DFT results

## V2OBr4 (space group C2/c)
r²SCAN+U+rVV10 results
volume: 24.1 Å3/atom

## potassium tellurite (space group #173)
PBE results
volume: 21.2 Å3/atom
experiment: K2TeO3 (P-3): volume 20.11 Å³/atom (diffraction)

## Er4Y3Ir2Po2F2 (space group Imm2)
r2SCAN results
volume: 23.6 Å3/atom

## HgCd(CN)4 (space group P-43m)
r2SCAN results
volume: 25.9 Å3/atom

## rock-salt TaC (space group Fm-3m)
PBE results
volume: 11.2 Å3/atom
experiment: volume 11.04 Å³/atom (diffraction)

## NdPtSb (space group #186)
r2SCAN results
volume: 24.4 Å3/atom

## beryllium diboride (space group #63)
r²SCAN+rVV10 results
volume: 7.7 Å3/atom

## Co3TeCl4 (space group I212121)
r²SCAN+U results
volume: 34.3 Å3/atom

## Ag3Hf2F14 (space group C2/m)
PBE results
volume: 15.8 Å3/atom
experiment: volume 14.76 Å³/atom (diffraction)

## Rb2UHfSe6 (space group Fm-3m)
r²SCAN+rVV10 results
volume: 30.1 Å3/atom

## Co₃Cu₃O₈ (space group #25)
r2SCAN results
volume: 9.6 Å3/atom

## CuLi₂P (space group #194)
HSE06 results
volume: 13.5 Å3/atom
experiment: volume 13.67 Å³/atom (150 K, diffraction)